First-principles data

formula & symmetry & system & method & remark & result & lab value \\
\hline
CuPTe3 & P42/mnm & - & r2SCAN & - & cell volume per atom 27.8 A^3/atom & - \\
Ti$_{2}$GaC MAX phase & P6$_{3}$/mmc & +1.2% uniaxial strain along [0001] & r2SCAN & - & average strain perpendicular to the loading direction -0.200 % & - \\
lithium cadmium gallium sulfide (LiCd$_{2}$GaS$_{4}$) & I-4 & on the lattice of LiCd2GaSe4 & PBEsol & - & ⟨d$_{NN}$⟩ 2.451 Å; mean S-site bond distance (CN = 4) 2.550 Å & - \\
Sn$_{4}$HgSeTe$_{4}$ & I4mm & - & HSEsol & - & cell volume per atom 29.3 A^3/atom & - \\
barium platinum palladium phosphide (Ba$_{2}$Pt$_{2}$Pd$_{2}$P$_{3}$) & I-4m2 & - & r2SCAN & - & elastic tensor component C$_{33}$ 178.6 GPa; elastic tensor component C$_{44}$ 45.46 GPa; Voigt-Reuss-Hill Poisson ratio ν$_{VRH}$ 0.322; longitudinal sound speed in the polycrystalline material 4.330 km/s; v$_{t}$ (polycrystal) 2.219 km/s; Debye temperature (elastic) 271.1 K & - \\
Ga3Al3As2Sb4 & P3m1 & - & SG4 & - & incompressibility 57 GPa & - \\
CoAgNi6 & P2/m & - & PBEsol & - & N(E) within ~0.2 eV of E$_{F}$ 1.441 states/eV per atom; near-E$_{F}$ spin polarization -76.75 %; maximum spin magnetic moment on a single atom 1.716 Bohr magnetons & - \\
lanthanum indium nitride (La$_{6}$In$_{2}$N) & Fm-3m & - & PBEsol & without LO-TO splitting & highest optical phonon frequency at Γ 321 cm^-1 & - \\
W-Ru compound WRu$_{5}$ & P-62m & - & AM05 & - & N(E) within ~0.2 eV of E$_{F}$ 0.760 states/eV per atom & - \\
wurtzite-derived Zn$_{2}$PN$_{3}$ & - & +2.4% uniaxial strain along [100], other dimensions held & HSE06 & - & calculated E$_{gap}$ 4.00 eV & unstrained Zn2PN3 (Cmc21): band gap = 3.7 eV (powder, diffuse reflectance) \\
hafnium zirconium nitride (Hf$_{2}$Zr$_{2}$N$_{3}$) & R3m & - & PBEsol & - & E$_{form}$ -1.69 eV per atom & - \\
CdZn$_{2}$SeTe$_{2}$ & P3m1 & +0.75% uniaxial strain along [11-20] & MACE-MPA-0 (machine-learned potential) & - & total energy per atom referenced to zero strain 0.240 meV per atom; axial stress under uniaxial loading (tensile positive) 0.339 GPa & - \\
cubic BaFeO$_{3}$ & Pm-3m & +1.2% uniaxial strain along [001] & TM & - & cell volume per atom 12.1 A^3/atom & unstrained BaFeO3 (R3m): volume = 13.08 Å³/atom (293 K, diffraction) \\
MnGaNO & Pca21 & - & AK13 & not the ground state & threshold energy for strong absorption (10 per micrometer) 4.513 eV; 589 nm reflectivity 13.31 %; extinction coefficient k at 589 nm 0.131; index of refraction at 193 nm 2.226; extinction coefficient k at 193 nm 0.919 & - \\
Ni-Cu compound Ni$_{7}$Cu$_{2}$ & P-31m & at 8 GPa & r2SCAN & - & cell volume per atom 10.3 A^3/atom & - \\
titanium ruthenium silicide (Ti$_{2}$RuSi$_{2}$) & P4/mbm & -0.8% uniaxial strain along [100] & r2SCAN & - & c 3.847 Å; mass density 5.794 g/cm³; ⟨d$_{NN}$⟩ 2.450 Å; minimum first-shell distance around Ti 2.560 Å; largest Ti–ligand distance in the first coordination shell 3.232 Å; average strain perpendicular to the loading direction 0.289 % & - \\
BiSbO$_{4}$ & Cmc2$_{1}$ & - & WC & doubtful: it includes the strain energy of another functional's geometry & E$_{form}$ -1.39 eV per atom & - \\
B$_{8}$P$_{6}$SbAs & Amm2 & -1.2% uniaxial strain along [001] & GLLB-SC & - & reciprocal of the direction-averaged inverse hole effective mass 0.292 m_e & - \\
ordered MoSe$_{1.5}$Te$_{0.5}$ & P-1 & P-1 order with 41% unlike pairs & BEEF-vdW & - & N(E) within ~0.4 eV of E$_{F}$ 0.318 states/eV per atom & - \\
CuWS$_{2}$Se$_{2}$ & P-3m1 & - & rev-vdW-DF2 & - & cell volume per atom 18.1 A^3/atom & - \\
PbIn2SnO6 & R-3 & at 6 GPa & r2SCAN & - & cell volume per atom 15.0 A^3/atom & - \\
gallium oxide (GaO) & Imm2 & - & PBEsol & - & v$_{t}$ (polycrystal) 2.940 km/s; Debye temperature (elastic) 391.2 K & - \\
Mn5ZnGa4 & P4/mmm & +0.8% biaxial strain in the (001) plane & PBEsol & - & lattice strain Δd/d$_{0}$ of the (001) planes -1.062 % & - \\
bismuth bromide (BiBr$_{3}$) & P2$_{1}$/c & - & r²SCAN+D3(BJ) & - & reciprocal of the direction-averaged inverse hole effective mass 2.751 m_e & - \\